According to GGA-PBEsol, silver copper fluoride (AgCuF<sub>6</sub>) (R-3) (-1.2% biaxial strain in the (11-20) plane) (remark: without LO-TO splitting) has a top zone-centre optical mode of 542 cm-1. According to SevenNet-l3i5 (machine-learned potential), PtAg<sub>3</sub> intermetallic (Pm-3m) (remark: without LO-TO splitting) has a top zone-centre optical mode of 164 cm-1. At the PET-OMat-S (machine-learned potential) level, BaCdAu<sub>2</sub>Ga intermetallic (I-4m2) (remark: without LO-TO splitting) shows a top zone-centre optical mode of 126 cm-1. According to r²SCAN, ordered In<sub>0.5</sub>Ga<sub>0.5</sub>P<sub>0.75</sub>As<sub>0.25</sub> (Cmm2) (remark: without LO-TO splitting) has a top zone-centre optical mode of 340 cm-1. At the r²SCAN level, hexagonal Gd<sub>2</sub>O<sub>3</sub> (P-3m1) (-2.4% biaxial strain in the (10-10) plane) (remark: without LO-TO splitting) shows a top zone-centre optical mode of 489 cm-1. In the lab, unstrained Gd2O3 (Ia-3) shows a highest zone-centre phonon of 569 cm⁻¹ (powder, Raman). According to r²SCAN, Y<sub>3</sub>PdAg<sub>2</sub> intermetallic (P4/mmm) (remark: without LO-TO splitting) has a top zone-centre optical mode of 161 cm-1. According to GGA-PBEsol, lithium barium tin oxide (Li<sub>2</sub>BaSnO<sub>4</sub>) (I-42m) (remark: without LO-TO splitting) has a top zone-centre optical mode of 618 cm-1. At the r²SCAN level, ordered MnCo<sub>2</sub>Al<sub>1.5</sub>In<sub>1.5</sub> (I4/mmm) (remark: without LO-TO splitting) shows a top zone-centre optical mode of 288 cm-1.